tetragonal CaYPd<sub>5</sub>Ge<sub>2</sub> (space group P4/mmm), Ge-site Al (Al<sub>Ge</sub>), substituted fraction x = 1/8 by optB88-vdW -> DOS within ~0.4 eV of E<sub>F</sub> 0.489 states/eV per atom
trigonal LaSc<sub>3</sub>Al<sub>8</sub> (space group P3m1), Sc-site Nb (Nb<sub>Sc</sub>) (next to 12 Al, 1 La and 3 Sc), substituted fraction x = 1/9 by r2SCAN -> substitutional energy 0.7 eV
Na2CdSTe (space group P3m1), N substituting for S, 16.7% N by r2SCAN -> unit cell dimension a 4.560 angstrom, c lattice constant 7.200 angstrom, average bond length at the dopant site (7 nearest neighbors) 2.729 angstrom, volume change per atom -1.654 %
hexagonal Y<sub>3</sub>MnAl<sub>3</sub>Ge<sub>2</sub> (space group P-62m) by PBEsol (remark: not the ground state) -> magnetization M 0.2 Bohr magnetons per atom
PuNiC2 (space group Amm2), (010) surface, 6.8 Å film by HSE06 -> magnetization M 1.4 Bohr magnetons per atom
tetragonal Ir<sub>2</sub>Pt (space group I4/mmm), Pt-site Pd (Pd<sub>Pt</sub>), substituted fraction x = 1/9 by PBEsol+DMFT -> largest persistent d-electron local moment in the paramagnet 0.069 μB, max. instantaneous d moment 0.819 μB
tetragonal InBi (space group P4/nmm), Bi-site S (S<sub>Bi</sub>), substituted fraction x = 1/16 by PBEsol -> substitutional energy -0.5 eV
rhombohedral Sc<sub>2</sub>Fe<sub>3</sub>Ir (space group R-3m), neutral antisite Sc on the Fe sublattice (Sc<sub>Fe</sub>), relative to the pure elements, supercell of 24 atoms by r2SCAN -> formation enthalpy 1.0 eV
trigonal WTi<sub>2</sub>SiC<sub>4</sub> (space group P3m1), W-site Mo (Mo<sub>W</sub>), substituted fraction x = 1/4 by MS-B86bl -> DOS within ~0.4 eV of E<sub>F</sub> 0.336 states/eV per atom
cubic Nb<sub>12</sub>CuPb<sub>3</sub> (space group Fm-3) by PBEsol -> theoretical band-gap energy 0.0 eV
CsBaTeF (space group P4/nmm) by PBEsol -> bulk modulus B<sub>0</sub> 26 GPa
Ba2Pt3Ga (space group Pmm2), neutral Pt vacancy (next to 3 Pt), 24-atom cell by r2SCAN -> average outward breathing displacement of the defect's nearest neighbours 0.199 angstrom, largest host-atom relaxation distance 0.306 angstrom
WMoGe<sub>2</sub>, (11-20) film, ~10 Å thick, outermost Ge replaced by As by HSE06 -> work function φ 4.4 eV
tetragonal BaSiN<sub>2</sub> (space group I-42d) by HSE06 -> theoretical band-gap energy 3.3 eV [lab value: BaSiN2 (Cmce): optical gap 4.1 eV (roughly, at an unstated temperature)]
tetragonal Mg<sub>2</sub>HfIn (space group P4/mmm), neutral interstitial In (In<sub>i</sub>), relative to the pure elements, supercell of 32 atoms by MACE-MPA-0 (machine-learned potential) -> formation enthalpy 2.1 eV
hexagonal LuPtP(11-20) (space group P-6m2), film thickness 6.1 Å by HSE06 -> DOS within ~0.2 eV of E<sub>F</sub> 0.223 states/eV per atom
Pt<sub>2</sub>In<sub>3</sub>, (0001) film, ~11 Å thick, outermost In replaced by Sn by r2SCAN -> DOS within ~0.2 eV of E<sub>F</sub> 0.503 states/eV per atom
tetragonal HfAgZn (space group I4mm), neutral Zn-site vacancy (V<sub>Zn</sub>), relative to the pure elements, supercell of 27 atoms by vdW-DF-C09 (remark: doubtful: it includes the strain energy of another functional's geometry) -> formation enthalpy 1.9 eV
monoclinic TaMoN(010) (space group Cm), film thickness 7.3 Å by PET-OMAD-S (machine-learned potential) -> surface formation energy 3.0 J m⁻²
NbSe2IBr (space group P-1), sheet, 1 layer by r2SCAN-L -> ionisation energy 5.3 eV
cubic Y<sub>6</sub>In<sub>2</sub>N(111) (space group Fm-3m), film thickness 16.6 Å by PBEsol -> DOS within ~0.2 eV of E<sub>F</sub> 0.919 states/eV per atom
Li2CaBr4 (space group C2/m), (110) surface, 8.1 Å film by r2SCAN -> theoretical minimum direct energy gap 5.165 eV
orthorhombic AcBr<sub>2</sub>I (space group Cmcm) by r2SCAN+SOC -> effective mass of electrons 0.65 m0
pyrochlore Y<sub>2</sub>Ru<sub>2</sub>O<sub>7</sub> by LDA -> DOS within ~0.4 eV of E<sub>F</sub> 0.709 states/eV per atom, spin polarization ratio near the Fermi energy -5.34 %, largest atomic spin magnetic moment 0.108 μB [lab value: ordered moment 1.36 μB (cubic pyrochlore, for Ru, neutron powder diffraction)]
rhombohedral BaIrGa<sub>2</sub>(11-20) (space group R-3m), film thickness 12.8 Å by r2SCAN+SOC -> DOS within ~0.2 eV of E<sub>F</sub> 0.566 states/eV per atom
rhombohedral K<sub>2</sub>TlSbCl<sub>6</sub> (space group R3), neutral K-site vacancy (V<sub>K</sub>) (site 2 of 2), periodic cell with 30 atoms by LDA (remark: doubtful: the moment doesn't fit the electron count, so bands are partly filled on this k-mesh) -> total spin moment m<sub>s</sub> of the cell 0.556 μB, largest atomic spin magnetic moment 0.084 μB
VRh (space group P4/mmm), (101) surface, 6.5 Å film by r2SCAN+rVV10 -> DOS within ~0.2 eV of E<sub>F</sub> 1.133 states/eV per atom
SrPd6Si4 (space group P-6m2), neutral Si-on-Pd antisite (11-fold site), 33-atom cell, from the pure elements by PBEsol -> formation enthalpy 2.2 eV
SrMg8Ir4 (space group I4/mmm), neutral Ir vacancy, 52-atom cell, from the pure elements by HSE06 (remark: doubtful: it includes the strain energy of another functional's geometry) -> formation enthalpy 1.8 eV
monoclinic Zn<sub>4</sub>SSe<sub>3</sub> (space group Cm), neutral Se-site vacancy (V<sub>Se</sub>) (site 3 of 3), relative to the pure elements, supercell of 32 atoms by HSE06 (remark: doubtful: it includes the strain energy of another functional's geometry) -> formation enthalpy 3.7 eV
tetragonal scheelite BiVO4 (space group I41/a), Ir substituting for V, 1 in 4 by AM05+U (remark: doubtful) -> total spin moment m<sub>s</sub> of the cell 0.365 μB, largest atomic spin magnetic moment 0.179 μB
cubic Ra<sub>2</sub>MgMoO<sub>6</sub> (space group Fm-3m), neutral Ra-site vacancy (V<sub>Ra</sub>), relative to the pure elements, supercell of 30 atoms by PBEsol -> formation enthalpy 8.8 eV